Q: What does r2SCAN+D4+SOC give for ordered Ga0.2In0.8As (space group Cm, no. 8) (remark: doubtful: the gap is so narrow that the bands may be crossed or inverted)?
A: The calculated smallest direct gap is 0.070 eV.
As measured, Ga0.2In0.8As (alloy, zinc blende, F-43m) has a band gap of 0.52 eV (film, 300 K, photoluminescence).